DFT results

At the PET-OMAD-S (machine-learned potential) level, In₈AsP₃Sb₄ (#156) shows a volume of 30.2 Å³/atom.

At the DFT-PBE level, Ba3CaTi4O12 (Im-3m) shows a volume of 12.7 Å³/atom.

At the MACE-MPA-0 (machine-learned potential) level, MgHf₂O₅ (#63) shows a volume of 13.6 Å³/atom.

At the DFT-r2SCAN level, Ba₂MgInSi₂ (#25) shows a volume of 30.8 Å³/atom.

At the PET-OMat-S (machine-learned potential) level, LaTiGe₂ (#63) shows a volume of 21.9 Å³/atom.

According to MACE-MPA-0 (machine-learned potential), WC (tungsten carbide) (#194) has a volume of 10.4 Å³/atom. When WC (P-6m2) is measured, the volume is 10.38 Å³/atom (diffraction).

According to DFT-PBE, Lu4AlGa3O12 (R3) has a volume of 11.7 Å³/atom.

According to DFT-PBE, RbTlBi₂O₄ (#5) has a volume of 23.1 Å³/atom.